Calculated properties

crystal & space group & system & theory & remark & result & measured \\
\hline
Pb$_{3}$MgTeSSe$_{2}$ & C2/m & - & r²SCAN & - & ρ$_{calc}$ 7.167 g/cm^3; average nearest-neighbor distance ⟨d$_{NN}$⟩ 2.967 Å; lattice parameter along the a axis 28.37 Å; b lattice parameter 4.277 Å; lattice constant c 7.388 Å; conventional unit cell angle β 95.04 ° & - \\
BaAgNiAl$_{5}$ intermetallic & C2/c & - & MACE-MPA-0 (machine-learned potential) & - & ΔH$_{f}$ -0.31 eV/atom & - \\
AgAuNiSn intermetallic & P3m1 & at 10 GPa & rSCAN & - & density of states N(E) averaged over approximately E$_{F}$ ± 0.2 eV 0.354 states/eV per atom & - \\
BiS$_{2}$ (bismuth disulfide) & C2/m & uniaxially strained by +0.8% along [001] & evGW0@r2SCAN & - & calculated bandgap energy 1.62 eV & unstrained BiS2 (C2/m): optical gap 1.1 eV (at an unstated temperature, by UV-Vis-NIR spectroscopy) \\
Fe$_{4}$CoNi$_{15}$ intermetallic & P4/mmm & - & r2SCAN+rVV10 & - & total magnetic moment per atom 1.28 Bohr magnetons per atom & - \\
TiMoCo6 & P-6m2 & at 4 GPa & LAK & - & density of states N(E) averaged over approximately E$_{F}$ ± 0.2 eV 0.709 states/eV per atom & - \\
fcc Ar & Fm-3m & - & PET-OMat-S+D3(BJ) (machine-learned potential) & - & volume 39.1 A^3/atom & - \\
Ga2GeTe & Fdd2 & I-4 order & r²SCAN & - & relative energy E$_{rel}$ (reference: I$\bar{4}$2d ordering) 0.000 meV per atom & - \\
TaMnNi5Rh & Pmmm & +0.8% uniaxial strain along [010] & vdW-DF-C09 & - & density of states N(E) averaged over approximately E$_{F}$ ± 0.2 eV 0.807 states/eV per atom; spin polarization P close to the Fermi level 3.72 %; maximum site-projected spin moment 3.293 μB & - \\
Ti$_{4}$FeRh intermetallic & P4/mmm & - & MS2 & - & reflectance at 589 nm 60.70 %; real refractive index (589 nm) 3.881; extinction coefficient k at 589 nm 3.959; real refractive index (193 nm) 0.836; extinction coefficient k at 193 nm 2.374 & - \\
PuAl$_{2}$ intermetallic & P6/mmm & - & SevenNet-l3i5 (machine-learned potential) & not the ground state & Hill shear modulus 96.99 GPa; Young's modulus (Voigt–Reuss–Hill average) 251.4 GPa; C$_{11}$ 351.0 GPa; C$_{12}$ 151.4 GPa; C$_{13}$ 131.5 GPa; C$_{33}$ 323.5 GPa & - \\
AsSeO & I4/mmm & - & mBEEF & - & density of states N(E) averaged over approximately E$_{F}$ ± 0.2 eV 0.062 states/eV per atom & - \\
Ti2MnPt2CoAl2 & C222 & C222 order & PBEsol+DMFT & - & largest paramagnetic-state d-shell local moment at long times 0.921 μB; max. instantaneous d moment 1.819 μB; quasiparticle mass renormalization 2.089 & - \\
Li$_{14}$P$_{2}$N$_{6}$O$_{3}$ & P$\bar{3}$ & +1.2% (0001) biaxial strain & PET-OMat-S (machine-learned potential) & - & E$_{strain}$ 1.508 meV per atom; mean in-plane stress (negative in compression) 2.150 GPa & - \\
InTe (indium monotelluride) & Fm$\bar{3}$m & uniaxially strained by +2% along [110] & r²SCAN & - & reflectance at 589 nm 45.12 %; real refractive index (589 nm) 4.410; extinction coefficient k at 589 nm 1.694; real refractive index (193 nm) 1.271; extinction coefficient k at 193 nm 1.472 & - \\
W$_{2}$Mo intermetallic & Cmcm & - & PET-MAD-S 1.6 (machine-learned potential) & - & volume 15.9 A^3/atom & - \\